Calculated properties

According to r2SCAN meta-GGA, intermetallic TiMoAl4(001) in C2/m, monoclinic (12.1 Å thick film) has a work function of 4.2 eV.
At the DFT (PBEsol) level, rock-salt AsSn(001) in Fm-3m, cubic (11.4 Å thick film) shows a work function of 4.7 eV.
At the DFT (PBE) level, MnP-type NiSi(100) in Pnma, orthorhombic (10.3 Å thick film) shows a work function of 4.8 eV. Measurements on NiSi (Pnma) find a work function of 4.82 eV.
At the PBE+D3(BJ) level, a sheet of tantalum nickel selenide Ta2NiSe5 in Cmcm, orthorhombic (layer number N = 1) shows a work function of 4.9 eV.
At the optB86b-vdW level, B1 SSc(110) (3.6 Å thick film) shows a work function of 3.3 eV.
According to DFT (PBEsol), a (001) film of W2Re (about 13 Å thick ({110} on the underlying cubic axes), with Nb for the outermost W) has a work function of 4.8 eV.
According to DFT-LDA, a sheet of 1T-TaS2 in P-3m1 (1 layer) has a work function of 5.3 eV. Experiment gives TaS2 (P-3m1) a work function of 5.2 eV.
According to r2SCAN meta-GGA, C49 Si2Zr(110) (10.7 Å thick film) has a work function of 3.0 eV. When Si2Zr (Cmcm) is measured, the work function is 3.95 eV.
At the DFT (PBEsol) level, an Ag_Pb center in a sheet of PbSb2Te4 (1 in every 4 substituted) shows a work function of 4.9 eV.
According to DFT (PBEsol), a (100)-oriented surface of hafnium nickel silicide HfNi2Si2 in I4/mmm, tetragonal (5.6 Å thick film) has a work function of 4.7 eV.
At the DFT (PBEsol) level, Au(001) in I4/mmm, tetragonal (5.7 Å thick film) shows a work function of 4.9 eV. Experimentally, Au (fcc, Fm-3m) has a work function of 5.47 eV (single crystal, (001) face).
According to AM05, intermetallic Fe2Co(010) in Fmmm, orthorhombic (9.9 Å thick film) has a work function of 4.6 eV.
According to DFT (PBEsol), the (100) surface of VWN2 in Imm2 (7.0 Å film) has a work function of 4.5 eV.
At the BLYP level, intermetallic Fe2CoNi(110) in P4/mmm, tetragonal (4.1 Å thick film) shows a work function of 4.2 eV.
At the DFT (PBE) level, a (11-20)-oriented surface of copper manganese selenide CuMnSe2 in R-3m, rhombohedral (3.7 Å thick film) shows a work function of 5.3 eV.
At the DFT (PBE) level, the (010) surface of HfTiGe2 in Amm2 (5.8 Å film) shows a work function of 4.0 eV.